Calculated properties

Calculations on Mg₄Mn₄Sn₂SiGe (space group Imm2, #44) with HSE06 yield a net magnetic moment μ of 1.39 μB per atom.
Calculations on Ra₂SrS₃ (space group Immm, #71) with PET-MAD-S 1.6 (machine-learned potential) yield a heat of formation of -2.32 eV atom⁻¹.
With r2SCAN0, we obtain for MgGeS₂ (space group P6₃mc, #186) (lattice parameters set to MgSnS₂ values) a theoretical energy band gap of 2.92 eV.
Calculations on AlVO₄ (space group P2/c, #13) with PBEsol yield a static dielectric constant of 33.3.
Calculations on BaYSe2F (space group P4/mmm) (-1% biaxial strain in the (001) plane) with PBEsol (remark: without LO-TO splitting) yield a highest Γ-point phonon frequency of 427 cm⁻¹.
Calculations on high-pressure clinoenstatite (MgSiO₃) (-1.5% (001) biaxial strain) with PET-OMat-S (machine-learned potential) yield an E_strained − E_unstrained of 2.910 meV per atom and an average in-plane stress (tensile positive) of -3.084 GPa.
With rMS-RPBEl, we obtain for ScMnRhPt (space group F4̄3m, #216) a mean atomic volume of 15.9 Å3/atom.
With PBEsol, we obtain for BeCd₂Zn₂Se₅ (space group Imm2, #44) (remark: doubtful) a static dielectric constant of 10.5.
With M05-2X, we obtain for BaNiZnF₆ (space group P312, #149) a net magnetic moment μ of 0.22 μB per atom.
Calculations on AgGaO₂ (space group I4̄2d, #122) with PET-OMAD-S (machine-learned potential) (remark: without LO-TO splitting) yield a highest Γ-point phonon frequency of 713 cm⁻¹. Experimentally, AgGaO2 (3-layer polytype, R-3m) has a highest zone-centre phonon of 674 cm⁻¹ (powder, Raman).
Calculations on V₄WFe (space group Cmmm, #65) with PET-OMat-S (machine-learned potential) (remark: without LO-TO splitting) yield a highest Γ-point phonon frequency of 325 cm⁻¹.
Calculations on Cu₂ZnBr₄ (space group P4̄2m, #111) with PBEsol+D3(BJ)-ATM yield a m_e* of 0.22 m₀.
Calculations on LaYS₂ (space group R3̄m, #166) with HISS yield an electronic DOS in a window of about ±0.2 eV centered on the Fermi energy of 0.361 states/eV per atom and a ⟨v_F⟩ of 7.403 10⁵ m/s.
With GLLB-SC, we obtain for BaAu₂P₄ (space group Fddd, #70) (-1% (010) biaxial strain) a theoretical minimum direct band gap of 1.120 eV.
Calculations on tungstenite (WS₂) (space group P6₃/mmc, #194) ((0001) in-plane biaxial strain of +1.5%, no out-of-plane cell relaxation) with rev-vdW-DF2 yield a theoretical minimum direct band gap of 1.609 eV. Measurements on WS2 (P63/mmc) find a smallest direct gap of 1.97 eV (roughly, as the A exciton's energy, at an unstated temperature, by spectroscopic ellipsometry, on exfoliated multilayer flakes).
With HSE06, we obtain for MgHgZn₂Te₄ (space group P3m1, #156) a mean atomic volume of 31.8 Å3/atom.
Calculations on TiMoRu₃Co₃ (space group P4̄m2, #115) with r2SCAN yield an a-axis length of 3.729 Å, a c lattice constant of 7.276 Å, a D_calc of 10.24 g/cc and a nearest-neighbor distance averaged over all atoms of 2.589 Å.
With PET-MAD-S 1.6 (machine-learned potential), we obtain for HfPdGeSi (space group Pmn21) a bulk elastic modulus of 122 GPa.
With BEEF-vdW, we obtain for MgCdZn₂S₄ (space group Cm, #8) a heat of formation of -0.98 eV atom⁻¹.
Calculations on Cu₂InGaSe₄ (space group I4̄2m, #121) with HSE06 yield a theoretical energy band gap of 0.85 eV.
With LDA, we obtain for W₂SnS₄Se₂ (space group P3m1, #156) a theoretical energy band gap of 0.00 eV.
With PBEsol, we obtain for BaAgBiSeS₂ (space group Pm, #6) a speed of sound (shear waves, polycrystal) of 1.887 km/s and a Debye characteristic temperature from elastic data of 210.4 K.
Calculations on HfZr3STe7 (space group P3m1) with rVV10 yield a C33 of 38.02 GPa, a C44 of 12.82 GPa and a ν_VRH of 0.242.
Calculations on Na₃HgF₆ (space group R3, #146) (under 16 GPa) with r2SCAN yield an a-axis length of 5.644 Å, a c lattice constant of 12.09 Å, a D_calc of 5.730 g/cc, a nearest-neighbor distance averaged over all atoms of 2.084 Å, a smallest first-neighbour distance of fluorine of 2.077 Å and a longest F–neighbour distance in the first coordination sphere of 2.226 Å.